First-principles data

SnHf3O8 (P-4m2), under 4 GPa pressure | DFT-r2SCAN | hole effective mass (harmonic mean over directions) 1.612 m_e
RuPbO3 (Pm-3m), under 5 GPa pressure | DFT-PBEsol | average volume per atom 11.8 Å^3/atom
PbSiC2 (P3m1) | PBE+D3(BJ) | average volume per atom 14.3 Å^3/atom
Hg2Cd2SeTe3 (Pmm2) | SevenNet-0 (machine-learned potential) | bulk modulus 36 GPa
Zr2MgO5 (Cmcm) | DFT-PBEsol | average volume per atom 13.4 Å^3/atom
SrH2 (Fm-3m) | SevenNet-l3i5 (machine-learned potential) | average volume per atom 16.3 Å^3/atom [experimental value: SrH2 (Pnma): volume 14.93 Å³/atom (293 K, diffraction)]
Ag5CuSn2 (Pm) | DFT-PBEsol | average volume per atom 17.5 Å^3/atom
TaMoS3Se (P3m1), +0.8% biaxial strain in the (0001) plane | rev-vdW-DF2 | average volume per atom 19.5 Å^3/atom